Formula & Space group & Case & Theory & Result & lab value \\
\hline
K₃TeCl & P2₁/m & - & r2SCAN+rVV10 & shear modulus 7 GPa; Young's modulus 19 GPa & - \\
rhombohedral As₂Te₃ & - & Pᵢ defect & the study of a defect in DD-RSH-CAM (with r2SCAN+rVV10's lattice and size correction) & defect's donor level by DD-RSH-CAM, below the conduction-band bottom 0.15 eV; defect's acceptor level by DD-RSH-CAM, above the valence-band top 0.22 eV; defect's deepest level by DD-RSH-CAM, from the nearer band edge 0.15 eV & - \\
Cu2CdGeSe3S & Cm & - & HSE06 & theoretical least direct gap 1.05 eV & - \\
stannite ZnCu₂GeSe₄ & - & - & r2SCAN+rVV10 & volume 21.5 Å³ per atom & volume = 21.73 Å³/atom (diffraction) \\
Al₃Fe₂ & Cm & spin polarization neglected & r2SCAN & energy of formation -0.15 eV per atom & - \\
Ga₇SbB₈F₃₂ & I4̄2m & start: r²SCAN & GW (G₀W₀@r2SCAN) & theoretical band gap 3.86 eV & - \\
ScO & Pmmn & interstitial Fe & r2SCAN & binding energy of one added Fe atom -2.77 eV; volume that one added Fe atom takes up 12.2 Å³; change of the cell's net moment with one Fe atom added 3.87 μB & - \\
Be3As2 & P42/nmc & no spin & r2SCAN+rVV10 & density 3.98 g/cm³; cohesive energy 3.73 eV/atom & - \\
DyNbO4 & C2/c & - & HSE06 & energy of formation -3.30 eV per atom & - \\
AgCu2SbSe4 & I-42m & - & r2SCAN & theoretical band gap 0.00 eV & - \\
AuZn₃Cd₈Te₁₂ & P1 & - & r2SCAN+rVV10 & volume 32.4 Å³ per atom & - \\
Zr3Pd4 & R-3 & - & r2SCAN & energy of formation -0.72 eV per atom & - \\